At the HSE06 hybrid DFT level, GeS$_2$ (I-42d, no. 122) (-3% uniaxial strain along [001]) shows a computed lowest direct band-gap energy E$_{dir}$ of 3.897 eV, a strain energy of 1.419 meV per atom and an axial stress under uniaxial loading (tensile positive) of -0.595 GPa.
According to r2SCAN meta-GGA, MnPd$_8$ (I4/mmm, no. 139) has a unit cell dimension a of 8.299 Å, a lattice constant c of 3.896 Å, a density ρ of 11.22 g/cm3, a mean NN distance of 2.741 Å, a distance from palladium to the closest atom in its first coordination shell of 2.732 Å and a maximum first-shell bond length around palladium of 2.802 Å.
At the DFT-LDA level, Os$_2$Au$_5$Si (Pbam, no. 55) (remark: doubtful: it includes the strain energy of another functional's geometry) shows an E$_{form}$ of 0.3 eV per atom.
At the GGA-PBEsol level, LaBrClI (P-1, no. 2) shows an average volume per atom of 31 A^3/atom.
At the GGA-PBEsol level, Ca2CuO3 (Immm) (at 10 GPa) shows an average volume per atom of 11 A^3/atom. When Ca2CuO3 (Immm) at ambient pressure is measured, the volume is 12.56 Å³/atom (diffraction).
At the PET-OMat-S (machine-learned potential) level, TaCo2 (Fd-3m) (+1.5% biaxial strain in the (001) plane, other dimensions held) shows a strain energy of 8.184 meV per atom and an avg. in-plane stress (+ = tension) of 6.762 GPa.
At the r2SCAN meta-GGA level, CaPd$_4$O$_8$ (R-3m, no. 166) (-1.5% biaxial strain in the (0001) plane) shows an average volume per atom of 14 A^3/atom.
According to HSE06 hybrid DFT, ScNbO$_4$ (Cmmm, no. 65) (-1.6% uniaxial strain along [100]) has a computed energy gap of 3.7 eV. In experiments on unstrained ScNbO4 (monoclinic wolframite-type, P2/c), the band gap is 4.8 eV (powder, UV-vis diffuse reflectance).
According to MACE-MPA-0 (machine-learned potential), TiNiPt$_2$AlGa (Pmm2, no. 25) (Pmm2 order with 100% unlike pairs) has an average volume per atom of 14 A^3/atom.
At the N12-SX level, Pb$_5$SSe$_4$ (Immm, no. 71) shows a computed lowest direct band-gap energy E$_{dir}$ of 0.906 eV.
According to HISS, C16H6F4N2O2 (P21/c) (at 2 GPa) has an electron band mass of 3.81 m0.
According to GGA-PBEsol, BiInTe$_3$ (R3m, no. 160) has a computed energy gap of 0.0 eV.
According to vdW-DF, YZnGa (Imm2, no. 44) (-3% uniaxial strain along [001]) has a DOS near E$_F$ (about ±0.2 eV) of 0.624 states/eV per atom.
According to HISS, double perovskite Sr2TiMoO6 (Fm-3m, no. 225) has an average volume per atom of 12 A^3/atom.
According to SevenNet-0 (machine-learned potential), Hf$_2$Nb$_3$AlN$_6$ (Amm2, no. 38) has a lowest zone-centre optic mode frequency (negative when imaginary) of -58.86 cm-1.
At the r2SCAN meta-GGA level, Nb$_4$O$_5$ (I4/m, no. 87) shows an average volume per atom of 11 A^3/atom. As measured, Nb4O5 (P42/nmc) has a volume of 11.83 Å³/atom (diffraction).
At the HSE06 hybrid DFT level, Cd3Hg2Zn3S8 (P3m1) (-0.5% uniaxial strain along [0001]) shows a computed lowest direct band-gap energy E$_{dir}$ of 1.628 eV.
According to GGA-PBEsol, Nb$_2$MoO$_8$ (Cmm2, no. 35) (+3% biaxial strain in the (001) plane, other dimensions held) (remark: doubtful: two programs disagree under PBEsol) has a strain energy of 36.55 meV per atom.
At the HSE06+D3 level, C$_6$FI$_2$N$_3$O$_6$ (C2, no. 5) (-1% uniaxial strain along [001]) shows a computed lowest direct band-gap energy E$_{dir}$ of 3.205 eV, a strain energy of 0.209 meV per atom and an axial stress under uniaxial loading (tensile positive) of -0.076 GPa.
At the AM05 level, Y$_3$MnAl$_3$Si$_2$ (P-62m, no. 189) (remark: doubtful: it includes the strain energy of another functional's geometry) shows an E$_{form}$ of -0.6 eV per atom.
According to GGA-PBEsol, Sn$_3$Si$_3$C$_8$ (R3m, no. 160) (at 6 GPa) has an average volume per atom of 12 A^3/atom.
At the GGA-PBEsol level, Cr4FeIr4 (Imm2) shows an average volume per atom of 12 A^3/atom.
At the MACE-MPA-0 (machine-learned potential) level, FeCo$_2$Pt (P4/mmm, no. 123) shows a C$_{44}$ of 129.2 GPa, a polycrystalline Poisson's ratio ν (Hill average) of 0.298, a polycrystalline longitudinal elastic wave velocity v$_l$ of 5.198 km s⁻¹, a polycrystalline shear wave velocity of 2.788 km s⁻¹ and a Debye temperature from elastic constants of 398.0 K.
At the r2SCAN meta-GGA level, LaRhPdSbAs (P4/nmm, no. 129) shows an average volume per atom of 21 A^3/atom.